Computed values

L10 PdZn (space group P4/mmm)
functional: r2SCAN
shear modulus: 60.7 GPa
Young modulus: 162 GPa
Poisson's ratio (μ): 0.33
density: 10.2 g cm⁻³
bulk modulus of elasticity: 161 GPa
universal anisotropy index A^U: 1.0

Co5CrO12 (space group P-1)
functional: r²SCAN+U+rVV10
shear modulus: 43.5 GPa
Young modulus: 110 GPa
Poisson's ratio (μ): 0.27
density: 4.98 g cm⁻³
bulk modulus of elasticity: 45.8 GPa
universal anisotropy index A^U: 11

CaNTe (space group P2_1/c)
functional: r²SCAN+rVV10
shear modulus: 15.0 GPa
Young modulus: 37.4 GPa
Poisson's ratio (μ): 0.25
density: 3.40 g cm⁻³
bulk modulus of elasticity: 22.1 GPa
universal anisotropy index A^U: 2.5

MgV5O12 (space group P1)
functional: r²SCAN+U
shear modulus: 35.9 GPa
Young modulus: 91.7 GPa
Poisson's ratio (μ): 0.28
density: 3.24 g cm⁻³
bulk modulus of elasticity: 69.0 GPa
universal anisotropy index A^U: 0.33

CaAsP (space group Pm)
functional: r2SCAN
shear modulus: 36.0 GPa
Young modulus: 88.7 GPa
Poisson's ratio (μ): 0.23
density: 3.71 g cm⁻³
bulk modulus of elasticity: 53.5 GPa
universal anisotropy index A^U: 0.45

Al2Se5 (space group I4/m)
functional: r²SCAN+rVV10
shear modulus: 26.9 GPa
Young modulus: 62.2 GPa
Poisson's ratio (μ): 0.16
density: 4.38 g cm⁻³
bulk modulus of elasticity: 27.8 GPa
universal anisotropy index A^U: 0.47

CaPd2Ga (space group P63/mmc)
functional: r2SCAN
shear modulus: 31.9 GPa
Young modulus: 82.5 GPa
Poisson's ratio (μ): 0.29
density: 6.94 g cm⁻³
bulk modulus of elasticity: 59.8 GPa
universal anisotropy index A^U: 0.45

MgZrIrIn (space group F-43m)
functional: r2SCAN
shear modulus: 54.5 GPa
Young modulus: 145 GPa
Poisson's ratio (μ): 0.33
density: 9.78 g cm⁻³
bulk modulus of elasticity: 140 GPa
universal anisotropy index A^U: 2.9

CdGaSbSe (space group R3m)
functional: r²SCAN+rVV10
shear modulus: 24.4 GPa
Young modulus: 63.7 GPa
Poisson's ratio (μ): 0.30
density: 5.59 g cm⁻³
bulk modulus of elasticity: 54.3 GPa
universal anisotropy index A^U: 0.77

Y2ScIn9 (space group P4/mmm)
functional: r2SCAN
shear modulus: 27.1 GPa
Young modulus: 70.9 GPa
Poisson's ratio (μ): 0.31
density: 7.26 g cm⁻³
bulk modulus of elasticity: 61.5 GPa
universal anisotropy index A^U: 0.01

MgScNb2N4 (space group P2/m)
functional: r2SCAN
shear modulus: 156 GPa
Young modulus: 387 GPa
Poisson's ratio (μ): 0.24
density: 6.06 g cm⁻³
bulk modulus of elasticity: 250 GPa
universal anisotropy index A^U: 0.20

TiNbV (space group P4/nmm)
functional: r2SCAN
shear modulus: 35.2 GPa
Young modulus: 96.8 GPa
Poisson's ratio (μ): 0.37
density: 6.39 g cm⁻³
bulk modulus of elasticity: 127 GPa
universal anisotropy index A^U: 1.3
measured: TiNbV (alloy, Im-3m): shear modulus 35.8 GPa (Hill average of constants from in-situ neutron diffraction), Young's modulus 97.4 GPa (Hill average of constants from in-situ neutron diffraction), Poisson's ratio 0.36 (Hill average of constants from in-situ neutron diffraction)

La2Si3O9 (space group P63/m)
functional: r2SCAN
shear modulus: 31.9 GPa
Young modulus: 81.2 GPa
Poisson's ratio (μ): 0.27
density: 4.15 g cm⁻³
bulk modulus of elasticity: 59.6 GPa
universal anisotropy index A^U: 0.17

Si (space group Ia-3)
functional: r2SCAN
shear modulus: 74.1 GPa
Young modulus: 175 GPa
Poisson's ratio (μ): 0.18
density: 2.54 g cm⁻³
bulk modulus of elasticity: 91.8 GPa
universal anisotropy index A^U: 0.00
measured: density 2.559 g/cm³ (Si-III (gamma), cubic, metastable, after pressure release), bulk modulus 117 GPa (Si-III (bc8), pressure derivative fixed at 5, compression); Si (Fd-3m): shear modulus 66.7 GPa (298 K, Voigt-Reuss-Hill average), Poisson's ratio 0.279; Si (diamond, Fd-3m): Young's modulus 160 GPa

CaPd2Si (space group Pnma)
functional: r2SCAN
shear modulus: 41.9 GPa
Young modulus: 111 GPa
Poisson's ratio (μ): 0.33
density: 6.61 g cm⁻³
bulk modulus of elasticity: 108 GPa
universal anisotropy index A^U: 0.27

MnPt6Au (space group P4/mmm)
functional: r2SCAN
shear modulus: 69.6 GPa
Young modulus: 190 GPa
Poisson's ratio (μ): 0.36
density: 19.2 g cm⁻³
bulk modulus of elasticity: 231 GPa
universal anisotropy index A^U: 0.48

Nb2Pt3 (space group Immm)
functional: r2SCAN
shear modulus: 109 GPa
Young modulus: 285 GPa
Poisson's ratio (μ): 0.31
density: 16 g cm⁻³
bulk modulus of elasticity: 251 GPa
universal anisotropy index A^U: 0.74

Ca3Mg4Sn4 (space group Immm)
functional: r2SCAN
shear modulus: 30.8 GPa
Young modulus: 75.1 GPa
Poisson's ratio (μ): 0.22
density: 3.95 g cm⁻³
bulk modulus of elasticity: 44.7 GPa
universal anisotropy index A^U: 0.46

Mg5Zn2In (space group I4/mcm)
functional: r2SCAN
shear modulus: 18.0 GPa
Young modulus: 47.9 GPa
Poisson's ratio (μ): 0.33
density: 3.68 g cm⁻³
bulk modulus of elasticity: 46.4 GPa
universal anisotropy index A^U: 0.19

Mg3Rh2Pd (space group Cmmm)
functional: r2SCAN
shear modulus: 61.1 GPa
Young modulus: 157 GPa
Poisson's ratio (μ): 0.28
density: 7.11 g cm⁻³
bulk modulus of elasticity: 121 GPa
universal anisotropy index A^U: 0.28

Ba3Sr3Mg2 (space group Immm)
functional: r2SCAN
shear modulus: 8.5 GPa
Young modulus: 20.9 GPa
Poisson's ratio (μ): 0.22
density: 2.97 g cm⁻³
bulk modulus of elasticity: 12.6 GPa
universal anisotropy index A^U: 0.49

C18H10F12I2N2 (space group P-1)
functional: r²SCAN+rVV10
shear modulus: 6.0 GPa
Young modulus: 15.7 GPa
Poisson's ratio (μ): 0.31
density: 2.40 g cm⁻³
bulk modulus of elasticity: 11.6 GPa
universal anisotropy index A^U: 7.5

Sr6PdN (space group C2/m)
functional: r²SCAN+rVV10
shear modulus: 11.8 GPa
Young modulus: 29.6 GPa
Poisson's ratio (μ): 0.26
density: 3.51 g cm⁻³
bulk modulus of elasticity: 19.6 GPa
universal anisotropy index A^U: 0.66

omega-phase Zr
functional: r2SCAN
shear modulus: 49.3 GPa
Young modulus: 127 GPa
Poisson's ratio (μ): 0.28
density: 6.55 g cm⁻³
bulk modulus of elasticity: 97.3 GPa
universal anisotropy index A^U: 0.31
measured: shear modulus 45.1 GPa (ultrasonic interferometry at 6.9-10.9 GPa), Young's modulus 118.3 GPa (ultrasonic velocities), Poisson's ratio 0.311 (ultrasonic velocities), density 6.59 g/cm³ (ω), bulk modulus 90 GPa (synchrotron X-ray diffraction)

Pb2(HF2)(PF6)F2 (space group P-1)
functional: r²SCAN+rVV10
shear modulus: 19.4 GPa
Young modulus: 50.6 GPa
Poisson's ratio (μ): 0.31
density: 5.91 g cm⁻³
bulk modulus of elasticity: 42.8 GPa
universal anisotropy index A^U: 1.9

Sr5Cr3F19 (space group P1)
functional: r²SCAN+U
shear modulus: 22.6 GPa
Young modulus: 59.5 GPa
Poisson's ratio (μ): 0.32
density: 4.29 g cm⁻³
bulk modulus of elasticity: 53.9 GPa
universal anisotropy index A^U: 2.2

SrAu4Sb (space group F-43m)
functional: r2SCAN
shear modulus: 20.0 GPa
Young modulus: 56.0 GPa
Poisson's ratio (μ): 0.40
density: 12.7 g cm⁻³
bulk modulus of elasticity: 95.2 GPa
universal anisotropy index A^U: 0.01

CrRuRhGa (space group F-43m)
functional: r2SCAN
shear modulus: 133 GPa
Young modulus: 333 GPa
Poisson's ratio (μ): 0.26
density: 10.1 g cm⁻³
bulk modulus of elasticity: 229 GPa
universal anisotropy index A^U: 0.15

Cs2LiY(BH4)6 (space group Fm-3)
functional: r2SCAN
shear modulus: 10.7 GPa
Young modulus: 27.2 GPa
Poisson's ratio (μ): 0.27
density: 2.19 g cm⁻³
bulk modulus of elasticity: 19.9 GPa
universal anisotropy index A^U: 0.70

CaTiN2 (space group Pmmn)
functional: r2SCAN
shear modulus: 58.9 GPa
Young modulus: 154 GPa
Poisson's ratio (μ): 0.30
density: 3.60 g cm⁻³
bulk modulus of elasticity: 120 GPa
universal anisotropy index A^U: 2.7

TiNbRu (space group Cmcm)
functional: r2SCAN
shear modulus: 102 GPa
Young modulus: 263 GPa
Poisson's ratio (μ): 0.29
density: 8.53 g cm⁻³
bulk modulus of elasticity: 207 GPa
universal anisotropy index A^U: 0.20

Zr2Nb3Fe (space group R-3m)
functional: r2SCAN
shear modulus: 48.3 GPa
Young modulus: 130 GPa
Poisson's ratio (μ): 0.35
density: 7.59 g cm⁻³
bulk modulus of elasticity: 141 GPa
universal anisotropy index A^U: 0.29